Simulation summary

Compound & Space group & System & expt. & Functional & Remark & Result \\
\hline
tetragonal Pt$_{4}$Sb$_{4}$Zr$_{3}$ & #121 & - & - & GGA-PBEsol & - & CBM effective mass 0.35 mₑ \\
orthorhombic AsBMnO & #26 & under an applied pressure of 12 GPa & - & GGA-PBEsol & - & d$_{max}$ from B to its first coordination shell 1.374 Å; dilatation ΔV/V -13.54 % \\
triclinic AlSSbSe$_{3}$ & #1 & - & - & r²SCAN & - & average volume per atom 29.4 Å³ per atom \\
triclinic BaGeNa$_{2}$SSe$_{3}$ & #1 & - & - & LAK & - & hole eff. mass (directional harmonic avg.) 1.111 mₑ \\
hcp Ar & P63/mmc & - & Ar (solid): band gap 14.2 eV (direct) & GW (G₀W₀@r²SCAN) & - & calculated band gap E$_{g}$ 13.61 eV \\
monoclinic C$_{20}$H$_{8}$N$_{2}$S$_{4}$ & #4 & under an applied pressure of 6 GPa & - & HSE12 & - & calculated E$_{g}$ (direct) 2.321 eV; hole eff. mass (directional harmonic avg.) 1.211 mₑ \\
hexagonal AlCo$_{12}$Mo$_{2}$W & #187 & - & - & GGA-PBEsol & - & calculated density 10.49 g/cm^3; average nearest-neighbour interatomic distance 2.440 Å; unit-cell parameter a 5.019 Å; unit-cell parameter c 8.049 Å; avg. NN distance at the Al site (12 neighbors) 2.514 Å \\
Cu4AlInS6 & Cm & +2% uniaxial strain along [001] & - & r²SCAN & - & density of states within about 0.4 eV of the Fermi energy 0.529 states/eV per atom; strain-induced change in total energy 1.907 meV atom⁻¹; applied uniaxial stress (σ > 0 for tension) 1.591 GPa \\
Bi3AlO6 & R3 & at 9 GPa & - & LDA & - & calculated band gap E$_{g}$ 1.86 eV \\
trigonal SSe$_{7}$Sn$_{3}$Ti & #156 & - & - & PBEsol+DMFT & - & largest long-lived d-shell local moment in the paramagnetic state 0.000 μB; largest instantaneous d-shell magnetic moment 1.438 μB \\
orthorhombic BiO$_{2}$SeY & #63 & (100) in-plane biaxial strain of +2.4% & - & r²SCAN & - & calculated band gap E$_{g}$ 1.76 eV \\
tetragonal bismuth ferrite & - & uniaxial strain ∥ [110]: -1.2% & unstrained BiFeO3 (rhombohedrally distorted perovskite, R3c): ordered moment 4.11 μB (single crystal, for Fe) & rev-vdW-DF2 & - & max. atomic spin moment m$_{s}$ 3.651 μB; strain-induced change in total energy 1.168 meV atom⁻¹; applied uniaxial stress (σ > 0 for tension) -2.247 GPa \\
monoclinic BaGeS$_{4}$Sr & #11 & uniaxial strain ∥ [100]: -1.6% & - & HSE & - & calculated band gap E$_{g}$ 3.67 eV \\
WReSeTe3 & P3m1 & - & - & rev-vdW-DF2 & - & calculated density 9.615 g/cm^3; average nearest-neighbour interatomic distance 2.678 Å; unit-cell parameter a 3.478 Å; avg. NN distance at the Re site (6 neighbors) 2.703 Å \\
monoclinic S$_{2}$Se$_{3}$Te$_{3}$V$_{4}$ & #6 & - & - & r²SCAN & doubtful: it includes the strain energy of another functional's geometry & formation energy per atom -0.72 eV/atom \\
monoclinic Cl$_{4}$FrK$_{2}$Rb & #10 & - & - & DD-RSH-CAM & - & calculated E$_{g}$ (direct) 8.275 eV; optical transition energy (median) 14.32 eV \\
PtCuAl6 & P4/mmm & at 12 GPa & - & BLYP & - & calculated band gap E$_{g}$ 0.00 eV \\
tetragonal Nb$_{4}$Sn$_{3}$ & #139 & - & - & PET-OMat-S (machine-learned potential) & without LO-TO splitting & ω$_{max}$(Γ) 211 cm⁻¹ \\
tetragonal CdSe$_{5}$Sn$_{4}$ & #87 & (001) in-plane biaxial strain of +1.5%, no out-of-plane cell relaxation & - & GGA-PBEsol & - & average nearest-neighbour interatomic distance 2.901 Å; shortest Sn nearest-neighbour distance 2.934 Å; d$_{max}$ from Sn to its first coordination shell 3.154 Å \\
monoclinic BaCaGeS4 & P21/m, monoclinic & -1% uniaxial strain along [100] & - & GGA-PBEsol & - & average volume per atom 24.6 Å³ per atom \\
monoclinic BrC$_{3}$N & #11 & - & - & r²SCAN+D3(BJ) & - & formation energy per atom 0.67 eV/atom \\
tetragonal Fe$_{3}$Ni$_{5}$ & #123 & under an applied pressure of 9 GPa & - & MS2 & - & density of states within about 0.2 eV of the Fermi energy 0.571 states/eV per atom; degree of spin polarisation around E$_{F}$ -49.16 %; max. atomic spin moment m$_{s}$ 2.753 μB \\
hexagonal Ag$_{3}$Fe$_{2}$Ge & #194 & - & - & GGA-PBEsol & - & formation energy per atom 0.54 eV/atom \\
C6H10O6 & C2 & at 2 GPa & - & TASK & doubtful & hole eff. mass (directional harmonic avg.) 2.611 mₑ \\